First-principles data

rigid-ion Morse (force field) run on polar orthorhombic ZrO2, under biaxial strain of -3.6% in the (100) plane, other dimensions fixed finished: E(ε) − E(0) = 64.61 meV atom⁻¹, mean biaxial stress (tension positive) = -26.74 GPa
MACE-MPA-0 (machine-learned potential) run on tetragonal Fe2InAgTe4 (space group I-42m, tetragonal), (001)-plane biaxial strain: -1.5% finished: E(ε) − E(0) = 1.865 meV atom⁻¹, mean biaxial stress (tension positive) = -0.626 GPa
PBEsol run on Sr3HfTi2O9 (space group P4/mmm), +1% biaxial strain in the (100) plane, other dimensions held finished: electron effective mass m* = 0.62 m0
MACE-MPA-0 (machine-learned potential) run on rhombohedral CrNaSe2 (space group R-3m, rhombohedral), -1.5% [1-100] uniaxial strain finished: E(ε) − E(0) = 1.254 meV atom⁻¹, tension-positive uniaxial stress = -1.259 GPa
r²SCAN run on B20 MnSi (remark: doubtful: the run may have ended in a false, metastable or unconverged electronic or spin state) finished: electronic DOS in a window of about ±0.2 eV centered on the Fermi energy = 0.522 states/eV per atom, spin polarization near the Fermi level = 7.45 %, largest local spin magnetic moment μ_spin = 2.061 Bohr magnetons; vs experiment: ordered moment 0.4 μB (cubic B20, for Mn, helimagnetic ordered state)
LDA run on monoclinic Ni2Zr2Ge3Si (space group Pm, monoclinic) finished: enthalpy of formation = -0.58 eV/atom
SCAN run on tetragonal IrScSi3 (space group I4mm, tetragonal) finished: calculated E_g = 0.00 eV
PBE run on L10 PdFe (space group P4/mmm) finished: magnetic moment = 1.62 μ_B/atom; vs experiment: Fe0.5Pd0.5 (alloy, Fm-3m): saturation moment per atom 1.604 μB
rev-vdW-DF2 run on HfSSe (space group P3m1), -3% uniaxial strain along [0001] finished: E(ε) − E(0) = 3.276 meV atom⁻¹, tension-positive uniaxial stress = -1.617 GPa
GFN1-xTB (tight binding) run on hexagonal BAs (space group P-6m2, hexagonal) finished: elastic stiffness constant C33 = 23.79 GPa, elastic stiffness constant C44 = 1.84 GPa, VRH Poisson's ratio = 0.287; vs experiment: BAs (cubic, F-43m): Poisson's ratio 0.22
PBEsol run on gamma-CuBr (space group F-43m) finished: atomic volume = 21.8 A^3/atom; vs experiment: volume 23.03 Å³/atom (diffraction)
GFN1-xTB (tight binding) run on face-centered cubic Sn finished: G_Hill = 78.58 GPa, Young's modulus (Voigt–Reuss–Hill average) = 206.4 GPa, elastic stiffness constant C11 = 230.8 GPa, elastic stiffness constant C12 = 161.2 GPa, elastic stiffness constant C44 = 134.3 GPa; vs experiment: Sn (I41/amd): shear modulus 17.2 GPa; Sn (β, I41/amd): Young's modulus 49.9 GPa (293 K)
CHGNet 0.3.0 (machine-learned potential) run on hexagonal W2TaN3 (space group P-6m2, hexagonal), +1% [0001] uniaxial strain finished: E(ε) − E(0) = 1.184 meV atom⁻¹, tension-positive uniaxial stress = 3.432 GPa
PBE run on zinc-blende GaN (space group F-43m) finished: crystallographic density D_x = 5.893 g/cc, mean NN distance = 1.971 Å, lattice parameter a = 4.553 Å, ⟨d⟩ from the N site to its 4 NNs = 1.971 Å; vs experiment: density 6.095 g/cm³ (zincblende), a = 4.52 Å (β)
PBEsol run on SrCaPb2Se6 (space group I-42m) finished: calculated E_g = 0.00 eV
PBEsol run on cubic Ni (space group Fm-3m, cubic) finished: elastic stiffness constant C12 = 183.4 GPa, elastic stiffness constant C44 = 147.3 GPa, largest local spin magnetic moment μ_spin = 0.605 Bohr magnetons, VRH Poisson's ratio = 0.297, longitudinal sound speed in the polycrystalline material = 6.277 km s⁻¹, polycrystalline transverse sound velocity = 3.373 km s⁻¹; vs experiment: C12 155 GPa (single crystal, mean of published measurements), C44 125 GPa (single crystal, 300 K), ordered moment 0.6 μB (for Ni, reduced to saturation at 0 K), Poisson's ratio 0.31 (fcc, 298 K), longitudinal speed of sound 5.6 km/s (approximate), transverse speed of sound 3000 m/s (298 K)
PBE+D3(BJ) run on monoclinic MoHf2WS5Se3 (space group Pm, monoclinic) finished: enthalpy of formation = -0.99 eV/atom
PBEsol run on trigonal NiPt2Co (space group P3m1, trigonal) finished: crystallographic density D_x = 16.10 g/cc, mean NN distance = 2.507 Å, lattice parameter a = 2.664 Å, unit cell dimension c = 8.519 Å, ⟨d⟩ from the Pt site to its 12 NNs = 2.709 Å
r²SCAN run on La2RuAlO6 (space group Fm-3m) finished: atomic volume = 11.6 A^3/atom
PBE run on trigonal Co8WTaTi2 (space group P3m1, trigonal) finished: lattice parameter a = 4.728 Å, unit cell dimension c = 7.654 Å, crystallographic density D_x = 10.45 g/cc, mean NN distance = 2.467 Å
r²SCAN run on trigonal ZrRbCsF6 (space group P-3m1, trigonal), +0.75% [1-100] uniaxial strain (remark: doubtful) finished: electron effective mass m* = 4.36 m0
PET-OMat-S (machine-learned potential) run on orthorhombic CuCoNb (space group Imma, orthorhombic) (remark: without LO-TO splitting) finished: highest Γ-point phonon frequency = 366 cm-1
PBE run on hexagonal GaInZn4O7 (space group P6_3/mmc, hexagonal), (0001)-plane biaxial strain: +2.4% finished: lattice parameter a = 3.410 Å, unit cell dimension c = 32.69 Å, crystallographic density D_x = 5.630 g/cc, mean NN distance = 2.004 Å, shortest Zn–neighbor distance in the first coordination shell = 1.986 Å, first-shell Zn bond distance (max.) = 2.054 Å; vs experiment: unstrained GaInZn4O7 (P63/mmc): a = 3.285, c = 32.906 Å (single crystal, single-crystal XRD)
PBE run on monoclinic Zn2Hg2SeTe3 (space group Pm, monoclinic), (001)-plane biaxial strain: -1% finished: first-shell Zn bond distance (max.) = 2.724 Å, ε_⊥ (normal to the (001) plane) = 0.691 %
PBE run on tetragonal SnSiO4 (space group P-42_1m, tetragonal), (001)-plane biaxial strain: +0.75% finished: m_h* (harmonic average over directions) = 1.592 m0, E(ε) − E(0) = 0.941 meV atom⁻¹, mean biaxial stress (tension positive) = 2.301 GPa
r2SCAN+D3(BJ) run on Sb4SeTe5 (space group Cm), at 4 GPa finished: atomic volume = 28.5 A^3/atom
LDA run on orthorhombic HfSn2SiO8 (space group Cmm2, orthorhombic) finished: calculated E_g (direct) = 1.817 eV
r²SCAN run on orthorhombic WCdSr2O6 (space group Imm2, orthorhombic) (remark: doubtful) finished: electron effective mass m* = 2.14 m0
GFN1-xTB (tight binding) run on hexagonal GaP, (10-10)-plane biaxial strain: -2% finished: E(ε) − E(0) = 8.342 meV atom⁻¹, mean biaxial stress (tension positive) = -3.049 GPa
PBEsol run on monoclinic Ti2Zr3N5 (space group C2/m, monoclinic), shear strain of +2.25% between the [001] and [010] directions finished: electronic DOS in a window of about ±0.2 eV centered on the Fermi energy = 0.384 states/eV per atom, E(ε) − E(0) = 3.417 meV atom⁻¹, shearing stress (τ) = 4.469 GPa
PBEsol run on trigonal AlGaIn2Sb4 (space group P3m1, trigonal), (0001)-plane biaxial strain: +2.4% finished: lowest q = 0 optical phonon frequency ν_opt (minus sign if imaginary) = 27.84 cm-1
PET-OMat-S (machine-learned potential) run on Hf (space group Fm-3m) finished: G_Hill = 39.14 GPa, Young's modulus (Voigt–Reuss–Hill average) = 102.4 GPa, elastic stiffness constant C11 = 116.0 GPa, elastic stiffness constant C12 = 75.51 GPa, elastic stiffness constant C44 = 60.73 GPa; vs experiment: Hf (P63/mmc): shear modulus 55.8 GPa (single crystal, Hill average of measured single-crystal constants); Hf (hcp, P63/mmc): Young's modulus 138 GPa (294 K)